Computed values

Crystal  Space group  Case  Method  Remark  Result  experiment
Ti-Ta-Pt-Cu compound Ti3Ta2Pt4Cu  P4mm, No. 99  -  MACE-MPA-0 (machine-learned potential)  -  lowest optical phonon at the zone centre (negative if imaginary) 40.06 cm⁻¹  -
GeSiO4  R-3m, No. 166  -  PBE  -  formation energy -2.14 eV/atom  -
scandium gallium aluminum nitride ScGaAl2N4  P-42m, No. 111  ε_biax = +0.8% in the (001) plane  PBEsol  -  volume 11.7 Å³/atom  -
titanium niobium oxide TiNbO4  Pmn2_1, No. 31  -  MACE-MPA-0 (machine-learned potential)  -  shear modulus (Hill average) 75.07 GPa; Young's modulus (Hill average) 199.6 GPa; Poisson's ratio (Hill average) 0.329; longitudinal speed of sound in a polycrystal 7.737 km/s; transverse speed of sound in a polycrystal 3.904 km/s; elastic Debye temperature 577.2 K  -
Mg3GaC  Pm-3m  -  PBEsol  -  volume 16.7 Å³/atom  -
tetragonal GeO2  -  under uniaxial strain of +1% in the [100] direction  PBEsol+D3(BJ)  -  volume 9.4 Å³/atom  unstrained GeO2 (P42/mnm): volume = 9.26 Å³/atom (diffraction)
Ba2BiTaO6  R-3  +1.6% biaxial strain in the (10-10) plane  HSE06@PBE  doubtful: the cells may differ in a second way, such as a distortion that only some of them made, so their differences needn't come from the stated change  calculated smallest direct gap 3.567 eV  Ba2BiTaO6 (R-3): band gap = 3.2 eV (film, 40 nm, optical absorption)
titanium molybdenum carbide Ti4MoC5  R-3m, No. 166  -  PET-MAD-S 1.6 (machine-learned potential)  -  elastic constant C44 185.5 GPa  -